Calculated properties

Ba2Mg2ScBi4 (C2/m), (001) face, 21.6 Å film
functional: DFT-HSE06
density of states within about 0.2 eV of the Fermi energy: 0.199 states/eV per atom

HfTi2Al2, (100) film, about 7 Å thick (on the ordered crystal's own axes), with Ga for the outermost Al
functional: DFT (LDA)
density of states within about 0.2 eV of the Fermi energy: 1.272 states/eV per atom

1T-PtSe2, freestanding sheet, 4 layers
functional: rev-vdW-DF2
density of states within about 0.2 eV of the Fermi energy: 0.233 states/eV per atom

LiRuO3 (R-3c), (11-20) face, 10.1 Å film
functional: DFT-PBEsol
density of states within about 0.2 eV of the Fermi energy: 0.386 states/eV per atom

Cr2SbTe6 (P-31m)
functional: DFT-HSE06
remark: not the ground state
density of states within about 0.2 eV of the Fermi energy: 0.377 states/eV per atom
electron spin polarization in an energy window around EF: -12.78 %
largest on-site spin moment: 3.184 Bohr magnetons

Mo4C3 (R3m), (11-20) surface, 4.5 Å film
functional: DFT-HSE06
density of states within about 0.2 eV of the Fermi energy: 0.286 states/eV per atom

CrPdP (P-62m), (10-10) surface, 16.4 Å film
functional: DFT-r2SCAN
density of states within about 0.2 eV of the Fermi energy: 0.346 states/eV per atom
electron spin polarization in an energy window around EF: 21.06 %
largest on-site spin moment: 3.518 Bohr magnetons

PrAlGe (I41md)
functional: TM
density of states within about 0.2 eV of the Fermi energy: 1.145 states/eV per atom
electron spin polarization in an energy window around EF: 71.81 %
largest on-site spin moment: 2.014 Bohr magnetons
experimental value: ordered moment = 2.29 μB (for Pr, at 1.6 K, by neutron diffraction, on a powder)

SrAu2Al2, thin film exposing the (100) face, about 9 Å thick (on the ordered crystal's own axes), with In for the outermost Al
functional: HISS+SOC
density of states within about 0.2 eV of the Fermi energy: 0.441 states/eV per atom

SrMg2Zn2In2 (R-3m), (11-20) surface, 11.5 Å film
functional: GAM
remark: doubtful
density of states within about 0.2 eV of the Fermi energy: 0.439 states/eV per atom

SrAgAl2Si (Imm2), (010) face, 8.8 Å film
functional: DFT-PBEsol
density of states within about 0.2 eV of the Fermi energy: 0.346 states/eV per atom

Ti2In2N (R-3m), (10-11) face, 5.4 Å film
functional: DFT-HSE06
density of states within about 0.2 eV of the Fermi energy: 0.701 states/eV per atom